Calculated properties

With vdW-DF-C09, we obtain for Ge$_5$S$_4$Se$_6$ (No. 164) ((0001) biaxial strain, ε = +1.2%) a mean atomic volume of 21.2 A^3/atom.
Calculations on indium gallium aluminum arsenide (In$_2$Ga$_2$AlAs$_5$) (No. 160) (-1% uniaxial strain parallel to [1$\bar{1}$00]) with GGA-PBE yield a mean atomic volume of 25.9 A^3/atom.
Calculations on AgScF4 (P4/mmm) with GGA-PBEsol yield a mean atomic volume of 16.9 A^3/atom.
With GGA-PBEsol, we obtain for intermetallic NbW$_2$Mo (No. 10) ((001) biaxial strain, ε = -1%) a mean atomic volume of 15.8 A^3/atom.
With GGA-PBEsol, we obtain for HfZrO4 (I41/a) a mean atomic volume of 11.0 A^3/atom.
With r²SCAN, we obtain for CNVZr (No. 160) a mean atomic volume of 10.7 A^3/atom.
With AM05, we obtain for AsB$_4$NP$_2$ (No. 38) (at 12 GPa) a mean atomic volume of 10.0 A^3/atom.
Calculations on Ge$_3$Si$_{13}$ (No. 6) ((001) biaxial strain, ε = -1.5%) with Tersoff (force field) yield a mean atomic volume of 20.0 A^3/atom.
With r²SCAN, we obtain for GaO$_8$P$_2$Sc (No. 81) ((001) biaxial strain, ε = +1%) a mean atomic volume of 17.2 A^3/atom.
Calculations on intermetallic Co$_2$NiPtCu$_4$ (No. 99) with EAM (force field) yield a mean atomic volume of 11.8 A^3/atom.
With GGA-PBEsol, we obtain for Mg$_5$S$_4$Se (No. 44) a mean atomic volume of 23.2 A^3/atom.
Calculations on lutetium rhodium boride (LuRh$_3$B) (No. 221) with r²SCAN yield a mean atomic volume of 14.3 A^3/atom. Experimentally, LuRh3B (Pm-3m) has a volume of 14.16 Å³/atom (diffraction).